Mn3Sn (No. 194)
functional: PBE+D3
volume: 13.8 A^3/atom
experiment: volume = 15.77 Å³/atom (diffraction)

calcium boride (CaB6) (No. 221)
functional: B3LYP
volume: 10.2 A^3/atom
experiment: volume = 10.21 Å³/atom (diffraction)